TaNb3N4 (Pmm2, No. 25); PET-MAD-S 1.6 (machine-learned potential); formation energy: -1.3 eV per atom
LiInO2 (I41/amd), +3.6% biaxial strain in the (100) plane; PBEsol (remark: without LO-TO splitting); highest zone-center phonon: 612 cm⁻¹
ScBN2 (Cm, No. 8), -1% biaxial strain in the (001) plane; PBE; longest distance from B to its first shell of neighbours: 1.701 Å; strain normal to the (001) plane: 0.803 %
ScGe2InTe5 (P3m1); optB88-vdW; volume: 31 Å³ per atom
cubic perovskite KNiF3, -1.5% biaxial strain in the (001) plane; SevenNet-l3i5 (machine-learned potential); volume: 13 Å³ per atom
SnSi4C3Ge2 (R3m, No. 160); rev-vdW-DF2; volume: 15 Å³ per atom
Hf2WTiO8 (Cmm2, No. 35); PET-OMat-S (machine-learned potential); volume: 12 Å³ per atom
BaSrTi2O6 (R3m, No. 160); HSEsol; calculated band gap: 3.5 eV; vs measured: BaSrTi2O6 (alloy, Pm-3m): band gap = 3.46 eV (film, optical absorption edge)